First-principles data

- trigonal rubidium plutonium chloride Rb2PuCl6 (space group P-3m1): SevenNet-0 (machine-learned potential) volume 32.9 Å³/atom [expt.: Rb2PuCl6 (P63mc): volume = 31.11 Å³/atom (diffraction)]
- Hf2Bi3Sb3 (space group Cm): SCAN (remark: doubtful: it includes the strain energy of another functional's geometry) energy of mixing from HfBi3 and HfSb3 in the Cmcm structure 14.84 meV/atom
- A15 V3Al: PBEsol+DMFT largest lasting moment of a d shell in the paramagnet 0.470 μB, largest instantaneous moment of a d shell 1.947 μB
- TiIrGe (space group Pnma), (010) surface, 7.9 Å film: DFT-PBEsol density of states within about 0.2 eV of the Fermi level 0.579 states/eV per atom
- tetragonal Mg-Rh-Cu compound Mg3Rh2Cu (101) (space group P4/mmm), slab thickness = 11.9 Å: TASK work function 3.08 eV
- tetragonal tantalum molybdenum nitride TaMoN (space group P4/nmm), Na-on-Mo substitution (Na_Mo), substitution level 1/8: WC density of states within about 0.4 eV of the Fermi level 0.364 states/eV per atom
- hexagonal Ta-Ir-Co compound TaIrCo (space group P63/mmc): DFT (r2SCAN) formation energy -0.42 eV/atom
- hexagonal Pd6Ge2As (10-10) (space group P-62m), slab thickness = 11.9 Å: rev-vdW-DF2 work function 4.81 eV
- orthorhombic ordered SnSe0.25Te0.75 (space group Cmmm), Br-on-Se substitution (Br_Se), substitution level 1/4: r2SCAN+rVV10 computed gap between filled and empty levels 0.000 eV
- orthorhombic HfTi2SiO8 (space group Cmm2): r2SCAN+D3(BJ) volume 10.2 Å³/atom
- tetragonal Ti-Zr-Ga compound TiZr2Ga2 (space group P4/mbm): PET-OMat-S (machine-learned potential) bulk modulus 110 GPa
- trigonal ordered Hf0.375Zr0.5Ti0.125N (space group P3m1): hybrid DFT (HSE06) formation energy -1.76 eV/atom
- Ca4Ag3Bi (space group R-3m): DFT (r2SCAN) lattice constant a 5.205 Å, lattice constant c 27.38 Å, density 5.373 g/cm³, mean distance to the nearest neighbour 3.143 Å, mean distance from Ag to its 8 nearest neighbours 3.232 Å
- tetragonal Ca-Sc-Ag compound Ca2ScAg3 (space group P4/mmm): DFT (r2SCAN) density of states within about 0.4 eV of the Fermi level 0.692 states/eV per atom
- tetragonal Sc-Pd-Sn compound Sc2Pd2Sn (space group P4/mbm), Sb-on-Sn substitution (Sb_Sn), substitution level 1/6: optPBE-vdW density of states within about 0.4 eV of the Fermi level 0.581 states/eV per atom
- CsFeGaF6 (space group P312), (11-20) surface, 10.8 Å film: DFT-PBEsol surface energy 0.31 J/m2
- 3R-WS2 (space group R3m): r2SCAN+D3(BJ) formation energy -0.98 eV/atom [expt.: WS2 (P63/mmc): formation enthalpy = -259.4 kJ/mol (thermochemical tables)]
- MgHfAs2 (space group R-3m): PET-OMat-S (machine-learned potential) (remark: without LO-TO splitting) highest zone-center phonon 220 cm-1
- monoclinic lanthanum silver fluoride La2AgF8 (space group C2/m): SevenNet-l3i5 (machine-learned potential) shear modulus (Hill average) 16.88 GPa, Young's modulus (Hill average) 43.30 GPa, Poisson's ratio (Hill average) 0.282, longitudinal speed of sound in a polycrystal 3.454 km/s, transverse speed of sound in a polycrystal 1.902 km/s, elastic Debye temperature 243.6 K
- orthorhombic Sc-Co-Al compound Sc3CoAl5 (space group Amm2), neutral Al monovacancy (V_Al) (6-fold site), 36-atom simulation cell: DFT-PBEsol density of states within about 0.4 eV of the Fermi level 0.670 states/eV per atom
- monoclinic ordered Bi2Si0.5Ge0.5O5 (space group Cm): mTASK hole mass (harmonic mean over directions) 1.453 m_e
- rhombohedral Ir-Pd-Sn compound Ir2PdSn4 (space group R-3m), Zn-on-Sn substitution (Zn_Sn) (6-fold site), substitution level 1/16: DFT (r2SCAN) lattice constant a 4.190 Å, lattice constant c 28.20 Å, mean distance from the doped site to its 6 nearest neighbours 2.766 Å, change in volume per atom -0.912 %
- trigonal barium manganese platinum oxide BaMnPtO6 (11-20) (space group P312), slab thickness = 10.2 Å: DFT-PBEsol surface energy 0.83 J/m2
- cubic antiperovskite Ba3SnO: AM05 longitudinal speed of sound in a polycrystal 3.728 km/s, transverse speed of sound in a polycrystal 2.230 km/s, elastic Debye temperature 231.2 K
- monoclinic Sc-Zr-Co compound Sc3Zr2Co2 (001) (space group C2/m), slab thickness = 14.9 Å: DFT-PBEsol density of states within about 0.2 eV of the Fermi level 1.314 states/eV per atom
- GeSi3 (space group I-42d), (110) surface, 11.6 Å film, hydrogen-capped: hybrid DFT (HSE06) ionization potential 4.92 eV
- Ag4Cu3 (space group R-3m), neutral Cu vacancy (next to 3 Ag and 9 Cu), 28-atom cell: DFT (r2SCAN) density of states within about 0.4 eV of the Fermi level 0.272 states/eV per atom
- hexagonal magnesium molybdenum oxide Mg2Mo3O8 (space group P63mc), Fe-on-Mg substitution (Fe_Mg) (4-fold site), substitution level 1/4: DFT (r2SCAN) (remark: doubtful: this method may have relaxed the cell to another structure than the given one) substitution energy 3.30 eV
- orthorhombic Mn2Fe2CoPd2Ni (space group Fmmm): hybrid DFT (HSE06) (remark: doubtful: it includes the strain energy of another functional's geometry) energy of mixing from Fe4CoPd2Ni and Mn4CoPd2Ni in the I4/mmm structure 67.87 meV/atom
- InGa3N2Sb2 (space group R3m), (11-20) surface, 3.8 Å film: hybrid DFT (HSE06) electron affinity 3.40 eV
- monoclinic gallium titanium oxide Ga2Ti2O7 (010) (space group P21/c), slab thickness = 9.8 Å: DFT-PBEsol surface energy 0.95 J/m2
- tetragonal Au-Cu compound Au3Cu (space group I4/mmm): hybrid DFT (HSE06) (remark: doubtful) density of states within about 0.2 eV of the Fermi level 0.204 states/eV per atom